Computed values

[HSE06@PBE] alpha-quartz SiO2 in P3121, -3% biaxial strain in the (0001) plane: calculated minimum direct band gap = 8.098 eV; vs observed: unstrained SiO2 (P42/mnm): optical gap = 8.75 eV (single crystal, 290 K, optical absorption threshold)
[MACE-MPA-0 (machine-learned potential)] Al2YScO6 in R3, No. 146: ΔHf = -3.34 eV atom⁻¹
[r2SCAN+rVV10] MoSeTe in P6_3mc, No. 186: electron effective mass m* = 0.55 m_e
[PBEsol] HfSnZn2O6 in R3, No. 146 (remark: doubtful: it includes the strain energy of another functional's geometry): ΔHf = -2.19 eV atom⁻¹
[r2SCAN] Co2VSi in Fm-3m: cell volume per atom = 11.2 Å^3/atom
[PET-OMAD-S+D3(BJ) (machine-learned potential)] SnS2 in Ibam, No. 72 (remark: without LO-TO splitting): highest Γ-point phonon frequency = 397 1/cm; vs observed: SnS2 (P-3m1): highest zone-centre phonon = 339 cm⁻¹ (single crystal, room-temperature far-infrared reflectivity)
[HSE06@PBE] ordered In0.5Ga0.5Se0.5Te0.5 in Cm, No. 8, -0.75% equibiaxial strain in (100): calculated electronic band gap = 0.83 eV
[optB86b-vdW] GaIn2PSb2 in I-4m2, No. 119: minimum optical phonon frequency ω_min at the Γ point (imaginary modes negative) = 39.51 1/cm
[PBE] Ti2Pd3Ni3 in P63/mmc: magnetic moment = 0.00 μ_B/atom
[HSEsol] SnO2 in P3121: calculated electronic band gap = 3.28 eV; vs observed: SnO2 (tetragonal): band gap = 3.6 eV (bulk value)
[WC] Cu3TeS3Cl in R3m, +2% biaxial strain in the (0001) plane (remark: doubtful): harmonic mean of the directional hole effective masses = 0.834 m_e
[SCAN] B2 MgAg in Pm-3m: DOS near EF (about ±0.2 eV) = 0.257 states/eV per atom, average band velocity magnitude at EF = 13.94 10⁵ m/s
[PBE] spinel Co3O4, biaxially strained by +4.5% in the (001) plane, cell otherwise fixed (remark: doubtful): mean nearest-neighbour distance = 1.953 angstrom, min. O–1NN distance = 1.948 angstrom, longest O–X distance (X = first-shell neighbor) = 1.993 angstrom
[r2SCAN] In2GaAlSb4 in P-4m2: minimum optical phonon frequency ω_min at the Γ point (imaginary modes negative) = 40.00 1/cm
[PET-MAD-S 1.6 (machine-learned potential)] NbMoTiVSi4 in Pmm2, +1.2% biaxial strain in the (010) plane: energy relative to the unstrained structure = 2.728 meV/atom, average in-plane stress (tensile positive) = 1.806 GPa
[PW91] AgLiH2 in R-3m, No. 166: harmonic mean of the directional hole effective masses = 0.144 m_e